Computed values

We ran r2SCAN on Y2MnCoPb2 (space group P-4m2) and found that its magnetic moment is 0.9 μB/atom. We ran PBE on WTi4C5 (space group R-3m) (+1.2% uniaxial strain along [0001]) and found that its V/N is 10 A^3/atom. When CaMg2Bi2 (space group P-3m1) (+3% uniaxial strain along [0001]) is calculated with PET-MAD-S 1.6 (machine-learned potential), the strain-induced change in total energy is 4.708 meV atom⁻¹ and the uniaxial normal stress (compression negative) is 1.645 GPa. We ran PBEsol on trigonal ordered ScIn0.5Ga0.5O3 (space group P-3m1) (+2% biaxial strain in the (0001) plane) and found that its strain perpendicular to the (0001) plane is -1.351 %. Experimentally, unstrained SiO2 (P42/mnm) has an optical gap of 8.75 eV (single crystal, 290 K, optical absorption threshold). When orthorhombic SiO2 (space group C2221) (+2% biaxial strain in the (001) plane) is calculated with HSE06@PBE, the computed smallest valence-to-conduction band gap at the same k-point is 7.421 eV. We ran r2SCAN on monoclinic GeBi2S2Te2 (space group Cm) (at 4 GPa) and found that its computed energy band gap is 0.3 eV. We ran PBE on orthorhombic FePtB2 (space group Amm2) (on the lattice of FeNiB2) and found that its magnetic moment is 0.2 μB/atom. When orthorhombic AgCu2Sn (space group Amm2) (+1% biaxial strain in the (100) plane) is calculated with PBEsol, the lattice parameter a is 4.328 Å, the b-axis length is 5.720 Å, the lattice parameter c is 10.06 Å, the mass density is 9.434 g/cm^3, the mean nearest-neighbor separation is 2.680 Å and the d_min(Ag–first shell) is 2.693 Å. When hexagonal PbZnTe2 (space group P-6m2) is calculated with rev-vdW-DF2, the computed smallest valence-to-conduction band gap at the same k-point is 0.628 eV. When rhombohedral Bi3Fe3S8 (space group R-3m) is calculated with PBEsol, the density of states within about 0.4 eV of the Fermi energy is 0.686 states/eV per atom, the spin polarisation of the electronic states near the Fermi level is -63.68 % and the maximum spin magnetic moment on a single atom is 3.476 μ_B. When orthorhombic Na2GeO3 (space group Cmc21) is calculated with r2SCAN+D3(BJ), the effective mass of electrons is 0.43 m_e. When monoclinic HfPtTe4 (space group P2/m) is calculated with rev-vdW-DF2, the formation enthalpy is -0.5 eV/atom. When rhombohedral CsBiF6 (space group R-3) (+5.4% shear strain between [1-100] and [0001]) is calculated with HSE06@PBE (remark: doubtful: the cell may not be fully relaxed), the computed energy band gap is 5.0 eV. When a two-dimensional (2D) nanosheet of MoTe2 is calculated with AM05, the mean 2D Young's modulus is 86.17 N/m. We ran r2SCAN on trigonal ordered Cd0.5Hg0.5Te (space group P3m1) (+1% uniaxial strain along [11-20]) (remark: without LO-TO splitting) and found that its highest-frequency Γ mode without LO–TO splitting is 139 1/cm. We ran r2SCAN on tetragonal Cs2AuPI6 (space group P4/mmm) and found that its formation enthalpy is -0.9 eV/atom. When monoclinic ordered W0.75Mo0.25Se0.75Te1.25 (space group Pm) is calculated with PBE+D3(BJ), the density of states within about 0.4 eV of the Fermi energy is 0.295 states/eV per atom. We ran LDA (VWN) on Ca3ZnO4 (space group Pm-3m) (remark: doubtful: it includes the strain energy of another functional's geometry) and found that its E − E(Imm2) is -59.25 meV atom⁻¹. We ran PBE on orthorhombic WHfO4 (space group Cmmm) (+2.4% biaxial strain in the (001) plane) and found that its distance from W to its farthest first-shell neighbor is 2.078 Å and its strain perpendicular to the (001) plane is -2.578 %. When monoclinic In3P2As (space group Cm) is calculated with HSE06@PBE, the computed smallest valence-to-conduction band gap at the same k-point is 0.906 eV. When orthorhombic YScAlN3 (space group Imm2) is calculated with LDA (remark: doubtful), the effective mass of electrons is 0.27 m_e. When cubic Co3N4 (space group Fd-3m) is calculated with LDA (VWN), the computed energy band gap is 0.0 eV. We ran PBE+SOC on a two-dimensional (2D) nanosheet of TiSTe and found that its density of states within about 0.2 eV of the Fermi energy is 0.410 states/eV per atom. When orthorhombic HfZr2SnO8 (space group C222) is calculated with MACE-MPA-0+D3(BJ) (machine-learned potential), the lowest zone-center optical phonon frequency (negative if imaginary) is 98.90 1/cm. When tetragonal ZrOSe (space group P4/nmm) is calculated with PBEsol, the incompressibility is 160 GPa. We ran r2SCAN on orthorhombic YSc5N6 (space group Pmmm) (+1.6% biaxial strain in the (001) plane, other dimensions held) and found that its computed smallest valence-to-conduction band gap at the same k-point is 0.389 eV. When In3As2Sb (space group I-4m2) is calculated with TPSS, the V/N is 31 A^3/atom. When rhombohedral PbZn4S5 (space group R3m) is calculated with PBE, the effective mass of electrons is 0.97 m_e. We ran LDA on trigonal Pb3S2Te (space group P-3m1) and found that its lowest zone-center optical phonon frequency (negative if imaginary) is 31.47 1/cm. We ran PBEsol on TaWRu2Co2 (space group Imm2) (remark: doubtful) and found that its magnetic moment is 0.1 μB/atom. When a two-dimensional (2D) nanosheet of In3Ga3S2Se4 is calculated with PBEsol, the formation enthalpy is -0.5 eV/atom. We ran PBEsol on trigonal Al2Cu (space group P-3m1) (+1% uniaxial strain along [1-100]) and found that its density of states within about 0.2 eV of the Fermi energy is 0.243 states/eV per atom, its avg. Fermi velocity vF is 10.02 10⁵ m/s, its strain-induced change in total energy is 0.359 meV atom⁻¹ and its uniaxial normal stress (compression negative) is 1.127 GPa.